Simulation summary

Compound & Symmetry & System & Functional & Remark & Result & lab value \\
\hline
rock-salt gallium mononitride & No. 225 & biaxially strained by -1.5% in the (001) plane & SevenNet-0+D3(BJ) (machine-learned potential) & without LO-TO splitting & top zone-centre optical mode 271 cm⁻¹ & unstrained GaN (F-43m): highest zone-centre phonon 552 cm⁻¹ \\
orthorhombic Pb$_2$SnSe$_4$ & No. 40 & - & MACE-MPA-0 (machine-learned potential) & - & V/N 31.1 Å3/atom & - \\
orthorhombic GaB$_2$As$_3$ & No. 44 & - & GW (G0W0@PBEsol) & - & theoretical energy gap 1.11 eV & - \\
hexagonal Cs$_3$Ni$_2$ZnF$_9$ & No. 194 & - & PBE+U & - & highest spin moment of any atom 1.830 Bohr magnetons & - \\
tetragonal zirconium(IV) oxide & No. 137 & uniaxially strained by +1% along [100] & revPBE & - & E$_{strained}$ − E$_{unstrained}$ 0.725 meV atom⁻¹; stress along the uniaxial loading direction (positive for tension) 1.972 GPa & - \\
InGa3Se4 & Cm & - & optB88-vdW & - & electron band mass 0.10 m_e & - \\
CsRbOs4O12 & I-4m2 & -2% biaxial strain in the (001) plane & PBEsol & - & average DOS within approximately ±0.4 eV of the Fermi level 0.510 states/eV per atom; average in-plane stress (tensile positive) -4.736 GPa & - \\
monoclinic Sc$_2$AlY$_3$N$_6$ & No. 10 & - & WC & doubtful: it includes the strain energy of another functional's geometry & enthalpy of formation -1.74 eV/atom & - \\
LiAgGeS3 & P21 & - & PBE & - & theoretical lowest direct band-gap energy E$_{dir}$ 1.541 eV & - \\
monoclinic ZrSi$_3$O$_8$ & No. 10 & - & vdW-DF-cx & doubtful: it includes the strain energy of another functional's geometry & enthalpy of formation -2.87 eV/atom & - \\
monoclinic PdNi$_2$ & No. 15 & +1.6% (010) biaxial strain, out-of-plane dimension fixed & PW91 & - & average DOS within approximately ±0.2 eV of the Fermi level 1.676 states/eV per atom; spin polarisation of the electronic states near the Fermi level -79.57 %; highest spin moment of any atom 0.717 Bohr magnetons & - \\
1T-vanadium(IV) telluride & - & uniaxially strained by +3% along [0001], zero transverse strain & LDA & - & total magnetic moment per atom 0.21 μB/atom & - \\